According to DFT-PBEsol, AlCuIrNi (space group Pmmm) has a volume of 12.2 Å³ per atom. According to PET-OMat-S (machine-learned potential), CaP2Pd4Si2Y (space group P4mm) (+1% strain applied along the [110] axis) has a volume of 17.1 Å³ per atom. At the DFT-r2SCAN level, SiSn (space group P3m1) (-1.5% (0001) biaxial strain) shows a volume of 26.5 Å³ per atom. At the rev-vdW-DF2 level, CSe2 (carbon diselenide) (space group P4_2/mnm) shows a volume of 30.5 Å³ per atom. According to PET-OMat-S (machine-learned potential), AlPdSr2 (space group R3m) has a volume of 34.8 Å³ per atom. At the DFT-r2SCAN level, LaYO3 (lanthanum yttriate) (space group R-3) (-0.75% (11-20) biaxial strain) shows a volume of 15.9 Å³ per atom. At the DFT-r2SCAN level, Mo3W4 (space group R-3m) shows a volume of 15.8 Å³ per atom. According to DFT-r2SCAN, B3Ru2 (space group P6_3/mmc) (under 15 GPa pressure) has a volume of 9.0 Å³ per atom. When B3Ru2 (P63/mmc) at ambient pressure is measured, the volume is 9.36 Å³/atom (diffraction). According to DFT-PBEsol, AsCu5Mn (space group P4/mmm) has a volume of 13.3 Å³ per atom. According to HSE06+D3, Cl2FLa (space group P6_3/mmc) has a volume of 24.5 Å³ per atom. At the DFT-PBEsol level, CaPb2Te3 (space group Immm) (-1% strain applied along the [010] axis) shows a volume of 32.5 Å³ per atom. According to DFT-HSE06, Cs2F6NNa (space group Fm-3m) (under 6 GPa pressure) has a volume of 14.3 Å³ per atom. According to PET-OMat-S (machine-learned potential), Pd6Se (space group R-3m) (-2% strain applied along the [1-100] axis) has a volume of 15.6 Å³ per atom. According to DFT-r2SCAN, Cs2Te3 (space group Cmc21) (+1% uniaxial strain along [100]) has a volume of 47.3 Å³ per atom. At the DFT-r2SCAN level, AsGa5N2P2 (space group C222_1) shows a volume of 16.6 Å³ per atom. According to PET-OMat-S (machine-learned potential), Gd2CN2O2 (space group P-3m1) (+1.5% biaxial strain in the (0001) plane) has a volume of 15.1 Å³ per atom. According to DFT-r2SCAN, AuBa2In4Ir (space group Amm2) has a volume of 27.6 Å³ per atom. At the MACE-MPA-0 (machine-learned potential) level, C8Si6TaV (space group Pm) (+3% strain applied along the [100] axis) shows a volume of 11.3 Å³ per atom. According to DFT-r2SCAN, In4AgAl3 (space group P4/mmm) has a volume of 20.9 Å³ per atom. At the PET-OMat-S (machine-learned potential) level, AlCo4GeMn2 (space group P4/mmm) (-1.5% strain applied along the [001] axis) shows a volume of 11.6 Å³ per atom. At the HSEsol level, ε-elemental iron shows a volume of 9.4 Å³ per atom. When Fe (Im-3m) is measured, the volume is 11.64 Å³/atom (10 K, diffraction). According to HISS, Lu2NBi (space group P4/nmm) (at 8 GPa) has a volume of 20.3 Å³ per atom. At the DFT-PBEsol level, AgBr7Cs2 (space group I4/mmm) shows a volume of 34.9 Å³ per atom. According to rev-vdW-DF2, Au2CaGeS2Se2 (space group C2) (-1.2% (100) biaxial strain) has a volume of 24.5 Å³ per atom.